Calculated properties

hybrid DFT (HSE06) gives langasite-type Ba₃Ga₃TaSi₂O₁₄ a calculated bandgap energy of 5.63 eV. r2SCAN+rVV10 gives MgCr2Se4 in Fd-3m a calculated bandgap energy of 1.18 eV. hybrid DFT (HSE06) gives monoclinic NaSbS₂ in C2/c a calculated bandgap energy of 1.57 eV. In experiments on it, the optical gap is 1.73 eV (at room temperature, by diffuse reflectance, on a powder). hybrid DFT (HSE06) gives La3BiO7 in Cmcm a calculated bandgap energy of 2.72 eV.